| crystal | space group | case | observed | functional | result |
|---|---|---|---|---|---|
| LuCrSe<sub>3</sub> | Pnma | - | - | r²SCAN+rVV10 | total magnetic moment per atom 0.00 μ_B/atom |
| LiPbBrF<sub>2</sub> | P4mm | - | - | HSE06 | computed minimum direct energy gap 5.15 eV |
| Ni<sub>2</sub>Au<sub>7</sub>P | P6<sub>3</sub>/mmc | - | - | r2SCAN | calculated density 15.92 g/cm³; ΔE vs. competing phases 40 meV/atom; crystal binding energy relative to isolated atoms 3.77 eV atom⁻¹; N(E<sub>F</sub>) 0.33 per eV per atom |
| Ta14Os2PdSe2 | I4/mmm | no spin | - | r²SCAN+rVV10 | calculated density 15.82 g/cm³; crystal binding energy relative to isolated atoms 7.85 eV atom⁻¹; N(E<sub>F</sub>) 0.687 per eV per atom |
| Na<sub>3</sub>Te | Pm-3m | - | - | PBE | calculated density 2.84 g/cm³; ΔE vs. competing phases 173 meV/atom; crystal binding energy relative to isolated atoms 1.95 eV atom⁻¹; N(E<sub>F</sub>) 0.68 per eV per atom |
| LiGaGe | P6<sub>3</sub>mc | - | volume = 17.07 Å³/atom (diffraction) | r2SCAN | average volume per atom 17.1 Å³ per atom |
| SrEuRu<sub>4</sub>As<sub>4</sub> | P4/mmm | - | - | r2SCAN | modulus of elasticity in shear 46 GPa; E-modulus 117 GPa |
| YNi<sub>12</sub>B<sub>6</sub> | R-3m | - | - | PBE | calculated density 7.40 g/cm³; ΔE vs. competing phases -27 meV/atom; crystal binding energy relative to isolated atoms 5.59 eV atom⁻¹; N(E<sub>F</sub>) 0.50 per eV per atom |
| SbAsF8 | P21/m | - | - | r²SCAN+D4 | computed minimum direct energy gap 5.32 eV |
| rhombohedral Sb1 Si1 Te3 | R-3, no. 148 | - | - | r²SCAN+rVV10 | average volume per atom 32.6 Å³ per atom |
| potassium fluoroformate | P2<sub>1</sub>/m | - | - | PBE0 | total magnetic moment per atom 0.00 μ_B/atom |
| potassium orthostannate | P-1 | - | - | PBE | formation energy per atom -1.51 eV atom⁻¹ |
| NaAgS | Fddd | - | - | HSE06 | computed minimum direct energy gap 3.07 eV |
| BaMg<sub>2</sub>P<sub>2</sub> | P-3m1 | - | - | r²SCAN+rVV10 | calculated density 3.31 g/cm³; ΔE vs. competing phases -122 meV/atom; crystal binding energy relative to isolated atoms 3.72 eV atom⁻¹ |
| NaLa<sub>2</sub>SbO<sub>6</sub> | R-3 | - | - | r²SCANh | average volume per atom 13.7 Å³ per atom |
| CrB-type nickel monoboride | - | - | volume = 8.02 Å³/atom (diffraction) | r2SCAN | average volume per atom 7.9 Å³ per atom |